DFT results

Bi<sub>2</sub>Sb<sub>2</sub>S<sub>3</sub>Te<sub>3</sub> (space group R3m, #160) ((001)-plane biaxial strain: +3%, cell clamped out of plane) was studied in PBE+D3(BJ) (remark: doubtful: the k-points may have missed a band edge, or a crossing of bands), where its electron effective mass m* equals 0.56 m_0.

Within rev-vdW-DF2, Ge2BiSb3S8 (space group Cm) is found to have a crystal density of 4.916 g/cm3, a mean nearest-neighbour distance of 2.652 Å, a lattice constant a of 25.27 Å, a unit cell dimension b of 3.888 Å, a c-axis lattice parameter of 6.736 Å and a conventional unit-cell parameter β of 95.05 degrees.

Within GGA-PBEsol, ordered CdS<sub>0.5</sub>Se<sub>0.5</sub> (space group P3m1, #156) ((0001) biaxial strain, ε = -3%) is found to have a strain component in the direction normal to (0001) of 2.776 %.

Within r²SCAN, an isolated sheet of BN (in-plane strain: +1.5%, biaxial) is found to have a computed band gap of 5.3 eV.

PtNi<sub>2</sub> (space group I4/mmm, #139) (under uniaxial strain of +1.6% in the [110] direction) was studied in GGA-PBE, where its density of states within about 0.2 eV of the Fermi energy equals 1.564 states/eV per atom, its average electron speed at the Fermi level equals 2.831 10⁵ m/s, its spin polarization around the Fermi energy equals -69.27 %, its highest spin moment of any atom equals 0.708 μ_B, its strain energy equals 1.598 meV per atom and its uniaxial stress (tension positive) equals 2.798 GPa.

Within GGA-PBEsol, ZrNiSi<sub>2</sub> (space group Pmn2<sub>1</sub>, #31) ((010) biaxial strain, ε = -1.5%) is found to have a lattice constant a of 3.787 Å, a unit cell dimension b of 5.732 Å, a c-axis lattice parameter of 5.102 Å, a crystal density of 6.179 g/cm3, a mean nearest-neighbour distance of 2.428 Å and a d<sub>min</sub>(Ni–first shell) of 2.337 Å.

Within GGA-PBE, PbTiO<sub>3</sub> (space group Amm2, #38) is found to have a volume per atom of 13 Å^3/atom. In the lab, PbTiO3 (P4mm) shows a volume of 12.62 Å³/atom (298 K, diffraction).

C15 YAl<sub>2</sub> was studied in GGA-PBEsol, where its volume per atom equals 20 Å^3/atom.